{"compound": "UO (uranium oxide)", "space_group": "Fm-3m, no. 225", "method": "DFT (PBEsol)", "formation energy [eV per atom]": -2.3}
{"compound": "ScNi", "space_group": "Pm-3m", "experimental value": "formation enthalpy -89.3 kJ/mol (give or take 0.024, by direct synthesis calorimetry)", "method": "vdW-DF-cx", "formation energy [eV per atom]": -0.5}